DFT results

linear response in PBEsol gives AuSbTe in P3m1 an electron-phonon coupling constant of 0.66. an index that was given by hand gives Ta4AlSe8 in F-43m (gap: HSE06) (remark: with an index that was given by hand) a reticle-induced offset in best focus between two pitches of 14.4 nm, a layer thickness d (OD = 3, λ = 193 nm) of 38 nm, a photomask dense-line image contrast of 90.8 %, a thin-film refractive index (n) at λ = 193 nm of 0.88 and an extinction coefficient κ of the film at a wavelength of 193 nm of 2.90. HSE predicts that delafossite cuprous aluminate in R-3m has a theoretical minimum direct band gap of 3.98 eV. r2SCAN, of the electrons alone, at long wavelengths predicts that aluminum nitride in P3m1 has a double refraction of 0.020 and a refractive index n of 2.057. In experiments on AlN (phase not stated), the refractive index is 2.2 (single crystal, approximate, nearly constant over 400-600 nm). r2SCAN+U predicts that nickel tantalate in P321 has an atomic volume of 11.2 Å³/atom. Measurements on NiTa2O6 (P42/mnm) find a volume of 11.33 Å³/atom (diffraction). HSE predicts that zinc-blende ZnS in F-43m has an ε∞ of 5.13, a frequency of the lowest-lying optic mode at the zone centre of 271 cm⁻¹ and a frequency of the highest optical mode at the Γ point (LO–TO splitting included) of 345 cm⁻¹. Experimentally, it has an electronic permittivity of 5.35 (zincblende). r²SCAN gives AlGa3P4 in P-43m a calculated density of 3.67 g/cm3, an energy above the lowest-energy combination of other phases of 3 meV/atom and an E_coh per atom of 3.78 eV per atom. GGA-PBEsol predicts that Bi3CuLa5 in P6_3/mcm has a heat of formation of -0.78 eV per atom. r2SCAN+U gives chromatite (calcium chromate) a bulk modulus K of 80 GPa. As measured, it has a bulk modulus of 103.7 GPa (powder, energy-dispersive X-ray diffraction in a diamond anvil cell). HSE06, with r2SCAN's spin-orbit correction gives SnLiS in C2/m (wavelength: 980, thickness: 1500, diameter: 20, bias: 2, gap: HSE06, bands: hse06) a theoretical absorber energy bandgap (Eg) in the photodiode of 0.91 eV. r²SCAN predicts that Mo2Ta in P4/mmm has an atomic volume of 16.3 Å³/atom. r2SCAN+rVV10 predicts that a (021)-oriented surface of PdTl2Se2 in Cmc2_1 has a surface energy σ of 0.36 J/m2. r²SCAN gives Re3MoB4 in P-6m2 a magnetization M of 0.00 μB/atom. r²SCAN gives GaBeAsTe in R3m an atomic volume of 22.7 Å³/atom. r²SCAN predicts that indium(III) nitride in Pbam has a bulk modulus K of 134 GPa. Experiment gives InN (P63mc) a bulk modulus of 125.5 GPa (powder, x-ray diffraction in a diamond-anvil cell). HSE06 with spin-orbit coupling where it matters, at 300 K predicts that bismuth(III) oxide in Fd-3m has a conduction-band DOS effective mass from HSE06 of 0.93 mₑ. HSE predicts that Ga5Al10Sb8As7 in C2 has a theoretical band gap of 1.72 eV. r²SCAN gives a (101)-oriented surface of Sr2Si5N8 in Pmn2_1 (remark: may be polar) a surface energy σ of 2.00 J/m2. r2SCANh predicts that calcium metagermanate wollastonite has an εs of 7.4. Measurements on CaGeO3 (perovskite, Pnma) find a static permittivity of 25 (approximate, decompressed high-pressure phase, infrared reflectivity). HSE predicts that Rb2SnSiTe4 in P21/c has a theoretical band gap of 1.84 eV. derived from HSE06, and from the Bethe-Salpeter equation (on r2SCAN's bands, from G0W0's gap), with any spin-orbit correction predicts that SiO4Se in Pnma (gap: G0W0) has an optical gap (first bright exciton, SOC-corrected) of 5.25 eV. r2SCAN+rVV10 predicts that ZnGeSe3 in C222 has a shear modulus of 23 GPa and a modulus of elasticity in tension of 58 GPa. r2SCAN+rVV10 predicts that WGa4O6Se2 in Pm has a bulk modulus K of 90 GPa. r²SCAN predicts that a (031)-oriented surface of Nb3C in Pmmn has a work function φ of 3.82 eV.